Task: estimate the r2SCAN result for WSiC2 [Cm, no. 8].
Answer: volume 11.6 Å³/atom

Q: What does MACE-MPA-0 (machine-learned potential) give for Co2NiCu [R3m] (+1.6% biaxial strain in the (10-10) plane)?
A: The volume is 11.4 Å³/atom.

Q: What does PBE give for Sm2NiAl6Ge4 [R-3m, no. 166]?
A: The volume is 20.0 Å³/atom.

Task: estimate the PBE result for AgAlTe2 [P-3m1] (+3% biaxial strain in the (0001) plane).
Answer: volume 26.1 Å³/atom
When unstrained AgAlTe2 (I-42d) is measured, the volume is 29.31 Å³/atom (diffraction).

Task: estimate the optB88-vdW result for NbRe2 [I4/mmm, no. 139].
Answer: volume 16.1 Å³/atom

Task: estimate the LDA result for Hf3Si3N8 [R3, no. 146].
Answer: volume 11.2 Å³/atom

Q: What does PBE give for CuO [P42/mmc, no. 131]?
A: The volume is 11.2 Å³/atom.
Experimentally, CuO (C2/c) has a volume of 10.13 Å³/atom (diffraction).

Task: estimate the rigid-ion Morse (force field) result for BaSr2Ti3O9 [P-3m1] (+0.75% biaxial strain in the (0001) plane).
Answer: volume 12.5 Å³/atom